Simulation summary

1. cesium copper chloride Cs2CuCl4 (Pnma): MS2 (remark: in its own antiferromagnetic order) magnetic moment 0.00 μB per atom [expt.: Cs2CuCl4 (tetragonal layered, I4/mmm): saturation moment per atom 0.1557 μB (in the basal plane, 2 K, SQUID magnetization)]
2. strontium gallium oxide SrGa2O4 (P21/c): HSE06+D3 ε_inf 3.05
3. fluorite-type In2Au: GGA-PBEsol single-crystal elastic constant C33 92.8 GPa, single-crystal elastic constant C44 23.9 GPa, single-crystal elastic constant C66 23.9 GPa
4. potassium molybdenum oxide K2Mo2O7 (P-1): GGA-PBE (remark: of the electrons alone, at long wavelengths) refraction index 1.77, birefringence 0.232
5. copper iron sulfide CuFeS2 (I-42d): r²SCAN+rVV10 speed of sound for longitudinal waves 5.32 km s⁻¹, shear sound velocity 2.47 km s⁻¹, Debye temperature 315 K [expt.: longitudinal speed of sound 4.72 km/s (tetragonal chalcopyrite, ceramic, 300 K, ultrasonic 5 MHz transducer), transverse speed of sound 2.536 km/s (tetragonal chalcopyrite, ceramic, 300 K, ultrasonic 5 MHz transducer), Debye temperature 294 K (chalcopyrite)]
6. B1 KF: HSE06+D3 (remark: of the electrons alone, at long wavelengths) refraction index 1.38, birefringence 0.000 [expt.: refractive index 1.38 (cubic, single crystal, at 300 nm, 298 K)]
7. chalcopyrite CdGeAs2: vdW-DF2 bulk elastic modulus 40 GPa [expt.: bulk modulus 69.7 GPa]
8. alpha-GeS, lattice parameters and atomic positions from r2SCAN+rVV10: G0W0 from r²SCAN calculated bandgap 1.86 eV [expt.: band gap 1.59 eV (single crystal, room-temperature absorption)]
9. intermetallic PtPb (P63/mmc): PBE+D3 ΔHf -0.18 eV per atom [expt.: formation enthalpy -69 kJ/mol, or -0.36 eV per atom (give or take 0.034, by direct synthesis calorimetry)]
10. ytterbium boride YbB6 (Pm-3m): revTPSS speed of sound for longitudinal waves 6.84 km s⁻¹, shear sound velocity 3.77 km s⁻¹, Debye temperature 525 K [expt.: Debye temperature 265 K]
11. β-MnS (F-43m): revTPSS calculated bandgap 1.35 eV
12. Ni31Si12 (P321): vdW-DF3-opt2 lattice parameter a 6.638 angstrom, c lattice constant 12.221 angstrom [expt.: a = 6.671, c = 12.288 Å (hexagonal, X-ray diffraction)]